Simulation summary

[MACE-MPA-0+D3(BJ) (machine-learned potential)] Hg2S7Zn5 [No. 119]: volume = 21.2 Å^3/atom
[r²SCAN] Gd2S3-type yttrium(III) oxide [No. 62]: volume = 12.8 Å^3/atom [experiment: Y2O3 (Ia-3): volume = 14.81 Å³/atom (diffraction)]
[PET-MAD-S 1.6 (machine-learned potential)] NbIrSi [Pnma]: volume = 14.7 Å^3/atom [experiment: volume = 14.76 Å³/atom (diffraction)]
[PET-OMAD-S (machine-learned potential)] AsBeK4P [No. 160]: volume = 32.4 Å^3/atom
[BLYP] wurtsalt N2ZnZr: volume = 13.0 Å^3/atom
[PET-MAD-S 1.6+D3(BJ) (machine-learned potential)] CdCl6InRb [No. 149]: volume = 30.7 Å^3/atom
[LDA] GaPt6W [No. 123]: volume = 14.6 Å^3/atom
[MS-PBEl] Ta2TiMo5 [I4/mmm]: volume = 16.0 Å^3/atom
[PBEsol] Au3Ir3Mo2 [No. 59]: volume = 15.4 Å^3/atom
[mBEEF] RuTa4 [No. 87]: volume = 16.4 Å^3/atom
[r2SCAN+D3(BJ)] HfSe4Sn [No. 164]: volume = 25.7 Å^3/atom
[PBEsol+D3] AlAs4B3 [No. 38]: volume = 15.7 Å^3/atom
[rVV10] Hf2Te6V [No. 12]: volume = 30.6 Å^3/atom
[LDA] MnPt3Si4Y2 [No. 115]: volume = 16.0 Å^3/atom
[BEEF-vdW] ordered Hf0.5Zr0.5CuGa [No. 187]: volume = 16.7 Å^3/atom
[r²SCAN] Co8NbW3 [No. 115]: volume = 12.5 Å^3/atom
[MACE-MPA-0+D3(BJ) (machine-learned potential)] tetragonal potassium niobium oxide: volume = 13.3 Å^3/atom [experiment: volume = 12.98 Å³/atom (diffraction)]
[PET-OMAD-S+D3(BJ) (machine-learned potential)] BrC7F4N [No. 33], at 1 GPa: volume = 12.8 Å^3/atom [experiment: BrC7F4N (Pna21) at ambient pressure: volume = 14.34 Å³/atom (180 K, diffraction)]
[rVV10] Nb3S2 [No. 139]: volume = 18.2 Å^3/atom
[PET-OMat-S (machine-learned potential)] In5Ni [No. 140], +1.5% biaxial strain in the (001) plane: volume = 23.4 Å^3/atom
[EAM (force field)] Al7Co2Cu2 [No. 12] (remark: doubtful: it relaxed to a cell whose proportions differ from the given one's by over 8%): volume = 15.2 Å^3/atom
[PET-OMAD-S (machine-learned potential)] Ag8Pb [I4/mmm]: volume = 17.8 Å^3/atom
[optPBE-vdW] Y4Si5Ge3 [C2]: volume = 20.7 Å^3/atom
[PBEsol] LaZrSbO6 [P312]: volume = 14.4 Å^3/atom
[MEAM (force field)] AlNiTi6 [No. 200]: volume = 16.2 Å^3/atom
[r²SCAN] HLa2LiO3 [No. 71]: volume = 12.4 Å^3/atom
[HSE06] Na3Te4V [No. 160], at 4.5 GPa: volume = 26.3 Å^3/atom
[r²SCAN] C3TiV3 [No. 160]: volume = 10.2 Å^3/atom
[r²SCAN] PbFe2F6 [P-31m]: volume = 14.8 Å^3/atom
[r²SCAN] BN6Sc4Y [No. 10]: volume = 11.4 Å^3/atom
[PET-OMat-S (machine-learned potential)] titanium orthosilicate [No. 47], -2% biaxial strain in the (001) plane: volume = 9.1 Å^3/atom
[PET-OMat-S (machine-learned potential)] EuNiSn3 [I4mm], -0.8% biaxial strain in the (001) plane: volume = 24.2 Å^3/atom